First-principles data

Ge2Sc2S2Te3 in R3m, rhombohedral by r²SCAN+rVV10 (remark: without LO-TO splitting) => highest zone-center phonon frequency 355 cm-1
In5GaAs6 in P31m, trigonal by DFT-r2SCAN (remark: without LO-TO splitting) => highest zone-center phonon frequency 241 cm-1
In3GaAl3P7 in R3m, rhombohedral by PET-MAD-S 1.6 (machine-learned potential) (remark: without LO-TO splitting) => highest zone-center phonon frequency 460 cm-1
Sc4PdNi2Cu in R-3m, rhombohedral, sheared by +1.5% between the [0001] and [1-100] axes by DFT-PBEsol (remark: without LO-TO splitting) => highest zone-center phonon frequency 262 cm-1
Ag2CoAl3 in P4/mmm, on the lattice of Ir2CoAl3 by PET-OMat-S (machine-learned potential) (remark: without LO-TO splitting) => highest zone-center phonon frequency 449 cm-1
Ca6TiS8 in Fm-3m, cubic by DFT-PBEsol (remark: without LO-TO splitting) => highest zone-center phonon frequency 290 cm-1
MgCuO2 in P4/mmm by MACE-MPA-0 (machine-learned potential) (remark: without LO-TO splitting) => highest zone-center phonon frequency 684 cm-1
Ca4PCl5 in C2/m, monoclinic by DFT-r2SCAN (remark: without LO-TO splitting) => highest zone-center phonon frequency 298 cm-1
GeSiS2Se2 in C2, monoclinic by DFT-r2SCAN (remark: without LO-TO splitting) => highest zone-center phonon frequency 518 cm-1
Hf2TiZr6Ag3 in Cmmm, +3% biaxial strain in the (001) plane, other dimensions held by SevenNet-l3i5 (machine-learned potential) (remark: without LO-TO splitting) => highest zone-center phonon frequency 167 cm-1
TiPdIrAu in I-4m2, tetragonal by DFT-PBEsol (remark: without LO-TO splitting) => highest zone-center phonon frequency 220 cm-1
ScSb3Se4Te2 in Pm by PET-OMat-S+D3(BJ) (machine-learned potential) (remark: without LO-TO splitting) => highest zone-center phonon frequency 231 cm-1
CoAuNi in I4mm, tetragonal by DFT-PBEsol (remark: without LO-TO splitting) => highest zone-center phonon frequency 263 cm-1
Pb4SnSe3Te2 in R3m, rhombohedral by DFT-PBEsol (remark: without LO-TO splitting) => highest zone-center phonon frequency 144 cm-1
GaAlBN3 in Imm2, orthorhombic by DFT-PBEsol (remark: without LO-TO splitting) => highest zone-center phonon frequency 956 cm-1
LiAuC2 in P-6m2, hexagonal by SOGGA (remark: without LO-TO splitting) => highest zone-center phonon frequency 2001 cm-1; vs experiment: highest zone-centre phonon 1998 cm⁻¹ (Raman)